Calculations on RbSc2NbO6 (C2/m) with PBE0 yield a volume per atom of 17.4 Å³ per atom.
Calculations on AsBiO₃ (P2₁/c) with HSE06 yield a volume per atom of 16.3 Å³ per atom.
Calculations on InSc₄Se₆ (Cmcm) with r2SCAN yield a volume per atom of 23.5 Å³ per atom.
With r2SCAN+rVV10, we obtain for Na₂NbSe₃ (C2/m) a volume per atom of 22.4 Å³ per atom.
With HSE06, we obtain for CuLi₂S₄V (P-42m) a volume per atom of 24.0 Å³ per atom.
Calculations on Ni2SiO6 (P-31m) with r2SCAN+U+rVV10 yield a volume per atom of 8.1 Å³ per atom.
Calculations on HfGeO4 (I41/a) with r2SCAN yield a volume per atom of 10.3 Å³ per atom. When HfGeO4 (I41/a) is measured, the volume is 10.34 Å³/atom (diffraction).
With r2SCAN, we obtain for AlGa₄Zn₅ (P4/mmm) a volume per atom of 15.8 Å³ per atom.
With r2SCAN, we obtain for Cu₃S₆Sc₂Y (Pnma) a volume per atom of 19.0 Å³ per atom.
With r2SCAN, we obtain for AsHLaPSi (Pca2₁) a volume per atom of 19.7 Å³ per atom.
Calculations on Cl₄Cu₇S₃ (R3) with r2SCAN yield a volume per atom of 18.7 Å³ per atom.
With r2SCAN+U, we obtain for Ba₃Cu₂O₅ (Immm) a volume per atom of 16.3 Å³ per atom.
With HSE06, we obtain for Be2SeS (P-4m2) a volume per atom of 15.6 Å³ per atom.
Calculations on Be₄Ge₄Hf₃Lu (P-6m2) with PBEsol yield a volume per atom of 14.8 Å³ per atom.
With r2SCAN+rVV10, we obtain for HfNbRe₂ (Fm-3m) a volume per atom of 16.6 Å³ per atom.
Calculations on Ag₂Na₄O (P4/nmm) with r2SCAN yield a volume per atom of 17.8 Å³ per atom.
Calculations on BeCrLuO₄ (Pnma) with r2SCAN yield a volume per atom of 10.7 Å³ per atom.
With r2SCAN, we obtain for Nb₂SnTi (P4₂/mmc) a volume per atom of 18.5 Å³ per atom.
With r2SCAN+rVV10, we obtain for SSb₄Se₅ (R3m) a volume per atom of 26.7 Å³ per atom.
With r2SCAN, we obtain for BeAlSiO3N (P21/m) a volume per atom of 9.9 Å³ per atom.
With r2SCANh, we obtain for alpha-SnO (P4/nmm) a volume per atom of 17.8 Å³ per atom. As measured, SnO (P4/nmm) has a volume of 17.46 Å³/atom (diffraction).
With r2SCAN, we obtain for ErGa₆ (P4/nbm) a volume per atom of 18.6 Å³ per atom.
With r2SCAN, we obtain for spinel Co₂O₄Zn a volume per atom of 9.3 Å³ per atom.
With r2SCAN+U, we obtain for FeGaBP3O12 (P63) a volume per atom of 11.3 Å³ per atom.
With r2SCANh, we obtain for rhombohedral BiFeO3 (R3c) a volume per atom of 12.4 Å³ per atom. Measurements on it find a volume of 12.36 Å³/atom (296 K, diffraction).
With r2SCAN, we obtain for B₃Sc₂ (Cmcm) a volume per atom of 11.4 Å³ per atom.
Calculations on chalcopyrite GaInSb₂ with r2SCAN yield a volume per atom of 31.9 Å³ per atom.
With r2SCAN+rVV10, we obtain for F₆GaNOZn (Pnma) a volume per atom of 12.4 Å³ per atom.
With r2SCAN+rVV10, we obtain for RbRu(CN)3 (Fm-3m) a volume per atom of 17.3 Å³ per atom.
With r2SCAN, we obtain for Ag₂PS₃ (P2₁/c) a volume per atom of 21.5 Å³ per atom. Experimentally, it has a volume of 20.92 Å³/atom (diffraction).
With r2SCAN, we obtain for Be₃MnS₄ (I-42m) a volume per atom of 16.1 Å³ per atom.
Calculations on Ba3La2Ge2S4 (R-3m) with r2SCAN+rVV10 yield a volume per atom of 28.6 Å³ per atom.